- ordered Mg₀.₅Zn₀.₅F₂ [Cmmm]: DFT (LDA) cell parameter a 6.474 angstrom, unit-cell edge length b 6.506 angstrom, unit-cell edge length c 3.048 angstrom, mass per unit volume 4.285 g/cm³, mean distance to the closest neighbouring atom 1.965 angstrom, closest atom–atom distance 1.953 angstrom
- ordered TiSi₀.₇₅Ge₀.₂₅ [P2/m]: DFT-PBEsol cell parameter a 4.284 angstrom, unit-cell edge length b 3.614 angstrom, unit-cell edge length c 7.537 angstrom, cell angle beta (conventional cell) 93.81 degrees
- W2SSe3 [P3m1], As substituting for Se (site 3 of 3), 16.7% As: rev-vdW-DF2 cell parameter a 3.247 angstrom, unit-cell edge length c 12.96 angstrom, average bond length at the dopant site (3 nearest neighbors) 2.621 angstrom, volume change per atom -1.009 %
- ordered Si₀.₅Ge₀.₅ [R3̄m], As_Ge, site fraction 1/14: DFT-PBEsol cell parameter a 3.925 angstrom, unit-cell edge length c 19.26 angstrom, average bond length at the dopant site (4 nearest neighbors) 2.460 angstrom, volume change per atom -0.149 %
- SbSBr [Pnma], Te substituting for Br, 1 in 8: PBE+D3(BJ) cell parameter a 8.213 angstrom, unit-cell edge length b 3.943 angstrom, unit-cell edge length c 9.674 angstrom, average bond length at the dopant site (2 nearest neighbors) 3.001 angstrom, volume change per atom 0.174 %
- PtAuSn₈ [C2]: DFT (r2SCAN) cell parameter a 6.482 angstrom, unit-cell edge length b 11.69 angstrom, unit-cell edge length c 6.533 angstrom
- ScNbSi [Fmmm], Al substituting for Si, 8.33% Al: DFT (r2SCAN) cell parameter a 5.173 angstrom, unit-cell edge length b 8.839 angstrom, unit-cell edge length c 9.320 angstrom, average bond length at the dopant site (10 nearest neighbors) 2.741 angstrom, volume change per atom 0.688 %
- 4H-SiC, Sb_Si (site 2 of 2), +1.2% (0001) epitaxial strain, dopant fraction 1/16: DFT-PBE cell parameter a 3.131 angstrom, unit-cell edge length c 10.23 angstrom, average bond length at the dopant site (4 nearest neighbors) 2.074 angstrom, volume change per atom 0.979 %
- Ba₂FeTaO₆ [P4/mmm], H_O (next to 2 Fe), 4.17% H doping: DFT (LDA) cell parameter a 3.968 angstrom, unit-cell edge length c 7.981 angstrom, average bond length at the dopant site (2 nearest neighbors) 2.051 angstrom, volume change per atom -0.051 %
- Ga₃Al₂P₃As₂ [Cm]: DFT-PBE cell parameter a 13.12 angstrom, unit-cell edge length b 3.958 angstrom, unit-cell edge length c 9.697 angstrom
- hexagonal NiSe [P6₃/mmc], Fe_Ni, site fraction 1/16: DFT-PBEsol cell parameter a 3.648 angstrom, unit-cell edge length c 5.109 angstrom, average bond length at the dopant site (8 nearest neighbors) 2.472 angstrom, volume change per atom -0.107 %
- Sn₄P₃ [R3̄m]: DFT-PBE cell parameter a 4.010 angstrom, unit-cell edge length c 36.03 angstrom, mass per unit volume 5.637 g/cm³, mean distance to the closest neighbouring atom 2.733 angstrom, closest atom–atom distance 2.686 angstrom [measured: a = 3.969 Å (Bi3Se4 type, XRD), density = 5.87 g/cm³ (As3Sn4 type, X-ray diffraction)]
- scheelite-type SrMoO4 [I41/a]: DFT-PBE cell parameter a 5.463 angstrom, unit-cell edge length c 12.19 angstrom [measured: a = 5.395, c = 12.026 Å (diffraction)]
- SnGe3Si2N8 [Pm], O substituting for N (site 7 of 8), 1 in 16: DFT (r2SCAN) cell parameter a 8.026 angstrom, unit-cell edge length b 3.082 angstrom, unit-cell edge length c 8.109 angstrom, average bond length at the dopant site (3 nearest neighbors) 1.917 angstrom, volume change per atom 1.766 %
- Rb₂PbO₃ [Cmc2₁]: DFT-PBE cell parameter a 11.16 angstrom, unit-cell edge length b 7.481 angstrom, unit-cell edge length c 6.137 angstrom [measured: a = 10.838, b = 7.494, c = 6.011 Å (diffraction, on the paper's own axes)]
- SnSb2Te4, sheet: DFT-PBE cell parameter a 4.375 angstrom, mean distance to the closest neighbouring atom 3.088 angstrom, thickness excluding van der Waals radii 11.14 angstrom, average distance between Sn and its 6 nearest neighbours 3.176 angstrom
- rock-salt NaBr [Fm-3m]: DFT-PBE cell parameter a 6.031 angstrom [measured: a = 5.977 Å (NaCl structure, 299 K)]
- InGa₂P₂As [Imm2]: DFT-PBEsol cell parameter a 3.976 angstrom, unit-cell edge length b 12.01 angstrom, unit-cell edge length c 5.667 angstrom, mass per unit volume 4.802 g/cm³, mean distance to the closest neighbouring atom 2.403 angstrom, average distance between In and its 4 nearest neighbours 2.566 angstrom
- Nb2WMoSe8 [Pmm2]: r2SCAN+rVV10 cell parameter a 3.385 angstrom, unit-cell edge length b 12.99 angstrom, unit-cell edge length c 5.863 angstrom
- Cu₃Zn [R3̄m]: DFT (LDA) cell parameter a 2.541 angstrom, unit-cell edge length c 24.56 angstrom, mass per unit volume 9.283 g/cm³, mean distance to the closest neighbouring atom 2.500 angstrom, closest atom–atom distance 2.486 angstrom
- Mg₃In₂SiO₈ [P1]: DFT (r2SCAN) cell parameter a 3.276 angstrom, unit-cell edge length b 5.798 angstrom, unit-cell edge length c 8.547 angstrom
- Al4P2AsSb [R3m], Ge substituting for Sb, 1 in 4: DFT-PBE cell parameter a 4.016 angstrom, unit-cell edge length c 39.98 angstrom, average bond length at the dopant site (4 nearest neighbors) 2.456 angstrom, volume change per atom -1.755 %
- Ta₄MnS₈ [P6₃/mmc]: DFT-PBE cell parameter a 6.684 angstrom, unit-cell edge length c 12.46 angstrom
- PdNiGe2 [P21/m]: DFT-PBEsol cell parameter a 5.524 angstrom, unit-cell edge length b 3.510 angstrom, unit-cell edge length c 5.989 angstrom, mass per unit volume 8.876 g/cm³, mean distance to the closest neighbouring atom 2.388 angstrom, cell angle beta (conventional cell) 90.30 degrees
- Zr₃CN [R3̄], Sc_Zr, site fraction 1/18: DFT-PBEsol cell parameter a 5.647 angstrom, unit-cell edge length c 15.81 angstrom, average bond length at the dopant site (4 nearest neighbors) 2.288 angstrom, volume change per atom -0.171 %
- Al3InN4 [P-43m], Cd substituting for In, 1 in 4: DFT-PBE cell parameter a 4.562 angstrom, average bond length at the dopant site (4 nearest neighbors) 2.192 angstrom, volume change per atom 0.299 %
- YHf₂Zr [Pmm2]: DFT (r2SCAN) cell parameter a 3.298 angstrom, unit-cell edge length b 5.186 angstrom, unit-cell edge length c 5.764 angstrom
- Sn₂PtS₄Se₂ [P3̄m1]: rev-vdW-DF2 cell parameter a 3.705 angstrom, unit-cell edge length c 16.85 angstrom
- SnPtTe₄ [P2/m]: PBE+D3(BJ) cell parameter a 5.379 angstrom, unit-cell edge length b 4.141 angstrom, unit-cell edge length c 7.267 angstrom
- Li₂Sr [Fd3̄m], La_Sr, site fraction 1/16: DFT-PBEsol cell parameter a 9.045 angstrom, average bond length at the dopant site (16 nearest neighbors) 3.717 angstrom, volume change per atom -1.801 %
- GaAlAsSb [P3m1], In substituting for Al, 1 in 9: DFT-PBE cell parameter a 4.250 angstrom, unit-cell edge length c 6.988 angstrom, average bond length at the dopant site (4 nearest neighbors) 2.736 angstrom, volume change per atom 1.104 %
- Sb₂S₂Te [Cm]: PBE+D3(BJ) cell parameter a 6.944 angstrom, unit-cell edge length b 4.009 angstrom, unit-cell edge length c 9.582 angstrom, mass per unit volume 5.583 g/cm³, mean distance to the closest neighbouring atom 2.819 angstrom, average distance between S and its 3 nearest neighbours 2.779 angstrom